| Crystal | Space group | Case | experiment | Theory | Remark | Cell volume per atom [Å³/atom] |
|---|---|---|---|---|---|---|
| Sr3CuAg2As3 | R32, no. 155 | - | - | r²SCAN+D3(BJ) | - | 23.8 |
| cubic perovskite CsCaBr3 | Pm-3m, no. 221 | ε_[001] = +0.5%, uniaxial | - | DFT (PBEsol) | - | 36.1 |
| Sr3AsP | P3m1 | - | - | DFT (PBEsol) | - | 30.5 |
| cubic Laves phase NbCr2 | - | - | volume = 14.13 Å³/atom (diffraction) | AM05 | - | 13.4 |
| Pd6FeCoAg4 | I4/mmm, no. 139 | - | - | r²SCAN+rVV10 | not the ground state | 15.0 |
| InAl2P3 | Imm2, no. 44 | pressure: 3 GPa | - | DFT (PBEsol) | - | 21.2 |
| CaAg4P2 | Cmmm | at 10 GPa | - | HISS | - | 16.8 |
| Y6LuScO2 | Fm-3m | - | - | r2SCAN meta-GGA | - | 23.5 |
| La2TiO5 | Cmcm, no. 63 | - | La2TiO5 (Pnma): volume = 15.32 Å³/atom (diffraction) | PET-OMat-S (machine-learned potential) | - | 16.8 |
| ZrRhCoAl | F-43m, no. 216 | - | - | HSE06 hybrid DFT | not the ground state | 15.1 |
| Y2In3Al3 | Pmmm | - | - | r²SCAN+SOC | - | 21.8 |
| TiNiSi4 | R-3m, no. 166 | ε_[11-20] = -1.5%, uniaxial | - | HSE06 hybrid DFT | - | 14.4 |
| CuAlTe2 | Pm | at 2 GPa | - | PET-OMAD-S+D3(BJ) (machine-learned potential) | - | 21.9 |
| In4NPSbAs | I-4, no. 82 | - | - | DFT-LDA | - | 24.4 |
| Sn3Ge3S3TeSe2 | Cm, no. 8 | - | - | PET-MAD-S 1.6 (machine-learned potential) | - | 25.9 |
| Mg2SeTe | R-3m, no. 166 | -0.8% equibiaxial strain in (0001) | - | r2SCAN meta-GGA | - | 23.0 |